Simulation summary

Ga2Se2S3 [C2/m, #12]
functional: rVV10
mean electron effective mass: 0.20 electron masses

Pd5Ga [P-62m]
functional: HSE06
remark: doubtful
density of states within about 0.2 eV of the Fermi level: 0.455 states/eV per atom

Ba4Cd2Sb3P [Cm]
functional: AM05
calculated band gap: 0.57 eV

AlHfPd2 [P4/mmm, #123]
functional: r2SCAN
formation energy: -0.76 eV per atom

W2IrPt [Pmmm, #47]
functional: PBEsol
resistivity at 300 K: 17.8 μΩ cm

Cu8SeO3 [F-43m, #216]
functional: r2SCAN
volume: 15.2 Å³ per atom

As2SSe2 [R-3m, #166]
functional: PBE0-1/3
calculated smallest direct gap: 1.641 eV

Sn4PbTe5 [I4]
functional: r2SCAN
remark: doubtful: the gap is so narrow that the bands may be inverted
hole mass (harmonic mean over directions): 0.042 m_e

La2CuGe [Fm-3m]
functional: MS2
density of states within about 0.2 eV of the Fermi level: 0.848 states/eV per atom
mean Fermi velocity: 2.835 10⁵ m/s

4H-ZnS, +0.8% axial strain in the [0001] direction
functional: Stillinger-Weber (force field)
energy relative to the unstrained cell: 0.254 meV/atom
uniaxial stress, positive in tension: 0.507 GPa

La6Cu3Ni [Amm2, #38], uniaxially strained by +1% along [010], zero transverse strain
functional: HSE06
remark: doubtful
density of states within about 0.2 eV of the Fermi level: 0.803 states/eV per atom

Ba2Cd2As2O [I4/mmm, #139]
functional: HSE06
volume: 25.8 Å³ per atom

BeZn2S3 [Imm2, #44]
functional: LDA
formation energy: -0.99 eV per atom

In2AlGa2P4As [Cm, #8]
functional: PBEsol+D3(BJ)
remark: doubtful: it includes the strain energy of another functional's geometry
formation energy: -0.28 eV per atom

SrCaBr4 [Cmmm], on the lattice of SrCaCl4
functional: HSE06
calculated smallest direct gap: 5.743 eV

Pd7Cd [Fm-3m, #225], -1.2% axial strain in the [110] direction
functional: r2SCAN
lowest optical phonon at the zone centre (negative if imaginary): 89.08 cm⁻¹

Ti3Pd [Pm-3n]
functional: HISS
volume: 15.9 Å³ per atom

Mo2Co3Cu [R-3m, #166]
functional: r2SCAN
remark: doubtful: the cells may be in different spin or electronic states, so their differences needn't come from the stated change
lowest optical phonon at the zone centre (negative if imaginary): 122.5 cm⁻¹

TiIrGe [F-43m, #216]
functional: rSCAN
density of states within about 0.4 eV of the Fermi level: 1.073 states/eV per atom

NbP2 [C2/m, #12], ε_biax = +0.5% in the (001) plane
functional: HSE06
remark: doubtful: the cell isn't fully relaxed
calculated band gap: 0.00 eV

MgPtZn [Pm]
functional: PBEsol
density: 10.42 g/cm³
mean distance to the nearest neighbour: 2.675 Å
lattice constant a: 4.066 Å
lattice constant b: 3.634 Å
lattice constant c: 6.466 Å
β of the conventional cell: 108.2 °

KLaS2 [R-3m], -3% uniaxial strain along [1-100]
functional: PBEsol+D3
lowest optical phonon at the zone centre (negative if imaginary): 99.45 cm⁻¹

PtCu2Al [P4/mmm, #123]
functional: r2SCAN
density of states within about 0.4 eV of the Fermi level: 0.344 states/eV per atom

La2Mn2O3S2 [I4/mmm, #139]
functional: PBEsol
remark: without LO-TO splitting
highest zone-center phonon frequency: 467 cm⁻¹

K2CdSnS4 [I-4, #82], pressure: 1 GPa
functional: optB88-vdW
calculated band gap: 1.74 eV
expt.: K2CdSnS4 (monoclinic) at ambient pressure: band gap 2.2 eV

CsMg4As3 [P4/mmm]
functional: LDA
formation energy: -0.73 eV per atom

NbC [Cmcm, #63]
functional: vdW-DF3-opt2
volume: 12.2 Å³ per atom
expt.: NbC (Fm-3m): volume 11.16 Å³/atom (diffraction)

A15 Cr3Pt
functional: PBEsol
lowest optical phonon at the zone centre (negative if imaginary): 86.54 cm⁻¹

SiC [I2_12_12_1, #24], pressure: 10 GPa
functional: HSE06
volume: 10.4 Å³ per atom
expt.: SiC (R3m) at ambient pressure: volume 10.33 Å³/atom (diffraction)

VFe4AlSi2 [R-3m, #166], ε_biax = -2.25% in the (10-10) plane
functional: SevenNet-l3i5 (machine-learned potential)
remark: without LO-TO splitting
highest zone-center phonon frequency: 388 cm⁻¹

LiSrP [P-6m2, #187]
functional: PBEsol
remark: without LO-TO splitting
highest zone-center phonon frequency: 434 cm⁻¹

CsCuS [P6_3/mmc, #194]
functional: TASK
mean electron effective mass: 0.44 electron masses